Within DFT (r2SCAN), L12 AgCu₃ (Pm-3m) is found to have a lattice constant a of 3.731 Å.
Within hybrid DFT (HSE06), C_O (site 4 of 5) in InVO₄-I (1 in 16) is found to have a lattice constant a of 10.42 Å, a lattice constant b of 9.421 Å, a lattice constant c of 7.064 Å, a mean distance from the doped site to its nearest neighbour of 1.853 Å and a change in volume per atom of 1.364 %.
Vanadium substituting for yttrium in Y₃ScO₆ (R-3) (1 in 12) was studied in hybrid DFT (HSE06), where its lattice constant a equals 9.360 Å, its lattice constant c equals 10.86 Å, its mean distance from the doped site to its 6 nearest neighbours equals 2.122 Å and its change in volume per atom equals -2.036 %.
ZrAg₂Si₂ (Fmmm) was studied in DFT (r2SCAN), where its lattice constant a equals 5.529 Å, its lattice constant b equals 5.516 Å, its lattice constant c equals 11.15 Å, its density equals 7.095 g/cm³, its mean distance to the nearest neighbour equals 2.519 Å and its mean distance from Ag to its 8 nearest neighbours equals 2.664 Å.
Within DFT (r2SCAN), Ta substituting for Nb (5-fold site) in Hf2Nb2CN2 (Imm2) (10% Ta) is found to have a lattice constant a of 4.476 Å, a lattice constant b of 4.481 Å, a lattice constant c of 8.963 Å, a mean distance from the doped site to its 5 nearest neighbours of 2.202 Å and a change in volume per atom of -0.080 %.
Within DFT (r2SCAN), Hg substituting for Zn (site 1 of 3) in SrZn11 (I41/amd) (1 in 22) is found to have a lattice constant a of 10.67 Å, a lattice constant c of 6.835 Å, a mean distance from the doped site to its 12 nearest neighbours of 2.902 Å and a change in volume per atom of 1.908 %.
Within hybrid DFT (HSE06), Na2AgAsS4 (I-4) is found to have a lattice constant a of 7.109 Å, a lattice constant c of 7.432 Å, a density of 3.157 g/cm³, a mean distance to the nearest neighbour of 2.409 Å and a shortest distance between two atoms of 2.168 Å.
Hf_Zr in Zr₂MoFe₃ (R-3m) (1 in 12) was studied in DFT (r2SCAN), where its lattice constant a equals 5.089 Å, its lattice constant c equals 12.56 Å, its mean distance from the doped site to its 16 nearest neighbours equals 3.017 Å and its change in volume per atom equals -0.197 %.
Within DFT (r2SCAN), Hg_Cd in wurtzite CdTe (P6₃mc) (1 in 18) is found to have a lattice constant a of 4.633 Å, a lattice constant c of 7.596 Å, a mean distance from the doped site to its 4 nearest neighbours of 2.849 Å and a change in volume per atom of 0.043 %.
Within DFT (r2SCAN), Re_Cu in triclinic CuWO₄ (1 in 4) (remark: not the ground state) is found to have a lattice constant a of 4.672 Å, a lattice constant b of 4.935 Å, a lattice constant c of 5.775 Å, a mean distance from the doped site to its 4 nearest neighbours of 2.003 Å and a change in volume per atom of -0.261 %.
bcc V was studied in DFT (r2SCAN), where its lattice constant a equals 2.983 Å. When V (Im-3m) is measured, a = 3.039 Å (bcc, 298 K).
Within DFT (r2SCAN), Mg₃Y₃Au₂Ga (P-62m) is found to have a lattice constant a of 7.652 Å and a lattice constant c of 4.024 Å.
Within DFT (r2SCAN), TiWN₂ (P3m1) is found to have a lattice constant a of 3.071 Å, a lattice constant c of 11.64 Å, a density of 9.072 g/cm³, a mean distance to the nearest neighbour of 1.945 Å and a shortest distance between two atoms of 1.928 Å.
F substituting for O (next to 2 Mn and 1 W) in Mn2HfWO8 (Cmmm) (1 in 16) was studied in DFT-PBEsol (remark: not the ground state), where its lattice constant a equals 6.555 Å, its lattice constant b equals 6.676 Å, its lattice constant c equals 6.119 Å, its mean distance from the doped site to its 3 nearest neighbours equals 2.155 Å and its change in volume per atom equals -0.916 %.
Al_Ga (10-fold site) in BaZn₂Ga₆ (P4/mmm) (1 in 24) was studied in DFT (r2SCAN), where its lattice constant a equals 4.824 Å, its lattice constant c equals 7.796 Å, its mean distance from the doped site to its 10 nearest neighbours equals 2.750 Å and its change in volume per atom equals -0.251 %.
Within DFT (r2SCAN), La₂MnIr₃ (R-3m) is found to have a lattice constant a of 5.646 Å and a lattice constant c of 12.45 Å.
Sc substituting for Ta in A15 Ta3Au (Pm-3n) (16.7% Sc) was studied in DFT (r2SCAN), where its lattice constant a equals 5.234 Å, its mean distance from the doped site to its 14 nearest neighbours equals 3.047 Å and its change in volume per atom equals 1.349 %.
Within DFT (r2SCAN), Fe_Ru in V₅RuGe₂ (P-4m2) (1 in 4) is found to have a lattice constant a of 4.698 Å, a lattice constant c of 4.734 Å, a mean distance from the doped site to its 14 nearest neighbours of 2.723 Å and a change in volume per atom of -0.852 %.
Hf2MoPd (Fm-3m) was studied in DFT (r2SCAN), where its lattice constant a equals 6.584 Å, its density equals 13.02 g/cm³, its mean distance to the nearest neighbour equals 2.851 Å and its shortest distance between two atoms equals 2.851 Å.
Zn_In in Fr₂ScInBr₆ (Fm-3m) (1 in 4) was studied in DFT (r2SCAN), where its lattice constant a equals 11.47 Å, its mean distance from the doped site to its 6 nearest neighbours equals 3.004 Å and its change in volume per atom equals -2.891 %.
Li_Zn in Zr₂Cu₂Zn (P4/mbm) (1 in 6) was studied in DFT (r2SCAN), where its lattice constant a equals 6.961 Å, its lattice constant c equals 3.512 Å, its mean distance from the doped site to its 4 nearest neighbours equals 2.726 Å and its change in volume per atom equals 0.673 %.
Te_P (site 1 of 3) in Ga₆NP₃As₂ (P1) (1 in 6) was studied in DFT (r2SCAN), where its lattice constant a equals 3.879 Å, its lattice constant b equals 6.640 Å, its lattice constant c equals 10.18 Å, its mean distance from the doped site to its 4 nearest neighbours equals 2.661 Å and its change in volume per atom equals 4.112 %.
Within DFT (r2SCAN), Ag_Nb (7-fold site) in Nb₅Se₄ (I4/m) (1 in 15) is found to have a lattice constant a of 9.917 Å, a lattice constant c of 3.518 Å, a mean distance from the doped site to its 7 nearest neighbours of 2.780 Å and a change in volume per atom of 1.457 %.
Within DFT (r2SCAN), Cl_S (site 1 of 2) in ordered AgAlS₁.₅Se₀.₅ (C2) (1 in 12) is found to have a lattice constant a of 11.93 Å, a lattice constant b of 5.799 Å, a lattice constant c of 5.925 Å, a mean distance from the doped site to its 4 nearest neighbours of 2.997 Å and a change in volume per atom of 2.210 %.
Be_Pt (site 3 of 3) in tetragonal Pt₃Al (P4/mbm) (1 in 24) was studied in DFT (r2SCAN), where its lattice constant a equals 5.435 Å, its lattice constant c equals 7.899 Å, its mean distance from the doped site to its 12 nearest neighbours equals 2.670 Å and its change in volume per atom equals -1.130 %.
Sr₂Au₄Zn₃Ga (C222) was studied in DFT-PBEsol, where its lattice constant a equals 6.443 Å, its lattice constant b equals 6.478 Å and its lattice constant c equals 9.975 Å.
Within DFT (r2SCAN), Cd_In (next to 2 P and 2 Sb) in ordered In₀.₄Ga₀.₆P₀.₄Sb₀.₆ (Cm) (1 in 6) is found to have a lattice constant a of 14.11 Å, a lattice constant b of 4.209 Å, a lattice constant c of 10.42 Å, a mean distance from the doped site to its 4 nearest neighbours of 2.680 Å and a change in volume per atom of -0.476 %.
Ga_In (site 2 of 3) in La₃In₅ (Cmcm) (10% Ga) was studied in DFT (r2SCAN), where its lattice constant a equals 10.39 Å, its lattice constant b equals 8.468 Å, its lattice constant c equals 10.59 Å, its mean distance from the doped site to its 10 nearest neighbours equals 3.296 Å and its change in volume per atom equals -1.682 %.
Within DFT (r2SCAN), Ce₂Ru₂Al (Cmce) is found to have a lattice constant a of 5.883 Å, a lattice constant b of 10.47 Å, a lattice constant c of 6.648 Å, a density of 8.262 g/cm³, a mean distance to the nearest neighbour of 2.584 Å and a shortest distance between two atoms of 2.560 Å. Experimentally, Ce2Ru2Al (Cmce) has a = 5.891, b = 9.96, c = 6.955 Å (polycrystal, X-ray diffraction, on the paper's own axes).
Al_Pt in Rh₂Pt (P-3m1) (1 in 9) was studied in DFT (r2SCAN), where its lattice constant a equals 2.716 Å, its lattice constant c equals 6.659 Å, its mean distance from the doped site to its 12 nearest neighbours equals 2.691 Å and its change in volume per atom equals -0.626 %.
Nb₄SnSe₈ (F-43m) was studied in DFT (r2SCAN), where its lattice constant a equals 10.66 Å, its density equals 6.160 g/cm³, its mean distance to the nearest neighbour equals 2.560 Å and its shortest distance between two atoms equals 2.538 Å.
Within DFT (r2SCAN), Mg substituting for Zn in Au3Ag2Zn2 (C2/m) (1 in 8) is found to have a lattice constant a of 9.035 Å, a lattice constant b of 4.058 Å, a lattice constant c of 6.460 Å, a mean distance from the doped site to its 12 nearest neighbours of 2.884 Å and a change in volume per atom of 0.722 %.